DFT results

Compound & Space group & Functional & E_form [eV atom⁻¹] & expt. \\
\hline
CuZr₂ & Fddd & DFT-r2SCAN & -0.11 & CuZr2 (I4/mmm): formation enthalpy = -33 kJ/mol, or -0.114 eV per atom (by calorimetry) \\
Cs₂Nb₃S₆Tc₃ & Pm & DFT-r2SCAN & -1.09 & - \\
Cu₂MgS₄Si & Cmcm & DFT-r2SCAN & -0.80 & - \\
AsCaRb & P4/nmm & r2SCAN+rVV10 & -1.04 & - \\